Computed values

Ga5In3Se5Te3 (No. 156), +3% biaxial strain in the (0001) plane by PBE+D3(BJ) → E(ε) − E(0) 10.88 meV/atom, mean in-plane stress σ∥ (positive = tensile) 2.101 GPa
CdS2Sn (No. 123) by DFT-PBEsol → lowest optical phonon frequency at Γ (imaginary shown as negative) 51.11 cm⁻¹
AgTaO3 (R-3c) by DFT-PBEsol → volume per atom 12.0 Å³ per atom; vs measured: AgTaO3 (R3c): volume 12.10 Å³/atom (diffraction)
Nb2S8TaV, 2D slab by DFT-PBEsol (remark: doubtful) → electron spin polarization in an energy window around EF 29.67 %
WS3 (P4/nmm) by DFT-PBE (remark: doubtful) → volume per atom 32.5 Å³ per atom
Bi2CdZr (No. 166) by PET-OMat-S (machine-learned potential) → ΔHf -0.05 eV atom⁻¹
TiCrCN (P4/mmm) by DFT-PBE (remark: not the ground state) → electronic density of states near the Fermi level (within about 0.2 eV) 0.571 states/eV per atom, Fermi velocity averaged over the Fermi surface 3.029 10⁵ m/s, electron spin polarization in an energy window around EF 53.70 %, largest on-site spin moment 2.199 Bohr magnetons
MgCdZn2O4 (Pm) by vdW-DF-C09 → ΔHf -1.85 eV atom⁻¹
PbTe2Zn (No. 115) by DFT (LDA) (remark: doubtful: the cell is unstable against strain in DFT) → elastic stiffness c11 50.86 GPa, elastic stiffness c12 23.82 GPa, elastic stiffness c13 37.64 GPa, elastic stiffness c33 67.64 GPa, elastic stiffness c44 -26.06 GPa
CdCl4Zn, 2D slab by DFT-r2SCAN → computed electronic band gap 4.73 eV
rutile ZnF2 (P42/mnm), -3% uniaxial strain along [001] by DFT-PBE → E(ε) − E(0) 4.224 meV/atom, uniaxial stress σ (positive in tension) -3.553 GPa
Al2AsP (No. 160) by PBE+D3(BJ) → hole effective mass (harmonic mean over directions) 0.277 m0
strontium zirconate (No. 160) by rigid-ion Morse (force field) (remark: doubtful) → volume per atom 14.4 Å³ per atom; vs measured: SrZrO3 (Pnma): volume 13.79 Å³/atom (diffraction)
SSe3W2 (No. 12), +4.5% shear strain between [010] and [100] by SCAN → hole effective mass (harmonic mean over directions) 0.837 m0
NaLaW2O8 (I-4), +2% uniaxial strain along [001] by DFT-PBE → volume per atom 14.5 Å³ per atom
Mg8S4Se3Te (No. 156), +1.5% biaxial strain in the (0001) plane by DFT-r2SCAN → volume per atom 25.6 Å³ per atom